Simulation summary

Formula; Space group; System; Theory; Remark; Result; measured
silver indium selenide AgInSe2; #140; -; DFT-LDA; doubtful; electronic density of states near the Fermi level (within about 0.2 eV) 0.031 states/eV per atom; -
HfZrTe2Se2; -; two-dimensional structure, +1.6% biaxial strain in its plane; DFT (PBE); -; "⟨dNN⟩ 2.763 Å; height difference Δz between the highest and lowest atoms 3.336 Å; minimum distance from Te to its nearest neighbors 2.917 Å; longest center-to-vertex distance in the Te coordination polyhedron 2.940 Å"; -
sinoite (Si2N2O); -; -; PBEsol+D3(BJ); -; reciprocal of the direction-averaged inverse hole effective mass 2.772 m_0; -
FeB-type ZrSi; -; -1.5% biaxial strain in the (001) plane; DFT (PBEsol); -; cell volume per atom 16.9 Å³ per atom; unstrained ZrSi (Pnma): volume 17.41 Å³/atom (diffraction)
W-Ir-Pt compound W2IrPt; #25; -; DFT (r2SCAN); -; "cell length a 2.759 Å; length of lattice vector b 4.471 Å; lattice parameter c 4.896 Å; mass per unit volume 20.76 g/cm^3; ⟨dNN⟩ 2.742 Å"; -
Sn3SiO8; #47; -; HSEsol; -; calculated smallest direct gap 2.485 eV; -
SnSiGe2; #160; -; DFT (PBEsol); -; "cell length a 4.121 Å; lattice parameter c 20.26 Å; mass per unit volume 4.882 g/cm^3; ⟨dNN⟩ 2.464 Å; minimum distance from Ge to its nearest neighbors 2.396 Å; longest center-to-vertex distance in the Ge coordination polyhedron 2.644 Å"; -
ScY2AlO6; R3; -; MACE-MPA-0 (machine-learned potential); -; frequency of the lowest Γ-point optical mode (negative values denote imaginary frequencies) 161.5 cm-1; -
orthorhombic CaCl2; #58; -; PBEsol+D3(BJ); -; effective mass of electrons 0.88 m_0; -
Ge2SSe3; -; two-dimensional structure, on the lattice of Sn2SSe3; PBE+SOC; doubtful; ionisation energy 6.28 eV; -
ScSnSbS4; -; sheet; DFT (PBEsol); -; calculated VBM–CBM gap 0.91 eV; -
SnGePb3; #160; -; DFT (PBEsol); -; cell volume per atom 36.0 Å³ per atom; -
yttrium niobium copper silicide YNbCu2Si4; #99; -; PET-MAD-S 1.6 (machine-learned potential); -; cell volume per atom 15.8 Å³ per atom; -
cubic BAs; #216; -0.5% biaxial strain in the (001) plane; DFT (PBE); -; one-third of the trace of the high-frequency dielectric tensor 9.830; -
In3As2Sb; P3m1; -; MACE-MPA-0 (machine-learned potential); -; E_f -0.18 eV per atom; -
gallium aluminum phosphide Ga5AlP6; #156; +2.25% shear strain between [0001] and [1-100]; PET-OMAD-S (machine-learned potential); -; "E_strained − E_unstrained 1.211 meV atom⁻¹; shear stress 0.860 GPa"; -
lithium iron niobium oxide Li3Fe3NbO8; #166; -0.75% uniaxial strain along [0001]; DFT (PBE); doubtful; "electronic density of states near the Fermi level (within about 0.4 eV) 0.329 states/eV per atom; spin polarisation of the electronic states near the Fermi level -76.42 %"; -
hafnium oxide HfO2; #12; +0.8% biaxial strain in the (100) plane; DFT (r2SCAN); doubtful; reciprocal of the direction-averaged inverse hole effective mass 4.967 m_0; -
tungsten molybdenum nitride WMoN2; #51; -1.2% biaxial strain in the (010) plane; PET-OMat-S (machine-learned potential); -; "E_strained − E_unstrained 5.976 meV atom⁻¹; average in-plane stress (σxx + σyy)/2 (tensile > 0) -7.999 GPa"; -
hafnium platinum sulfide HfPtS4; #10; -3.6% biaxial strain in the (100) plane, other dimensions held; SevenNet-0+D3(BJ) (machine-learned potential); without LO-TO splitting; maximum zone-center phonon frequency (no LO-TO splitting) 369 cm-1; -
MoVS2Se2; #187; -; rev-vdW-DF2; -; total magnetic moment per atom 0.14 Bohr magnetons per atom; -
Hf3ReS4Se4; #156; at 4 GPa; optB88-vdW; -; total magnetic moment per atom 0.00 Bohr magnetons per atom; -
LiV2F7; C2/c; -; PBE+U; -; maximum local spin moment 1.910 μ_B; -
Li2SeO4; Cmcm; -; HSE06@PBE; -; calculated smallest direct gap 5.776 eV; -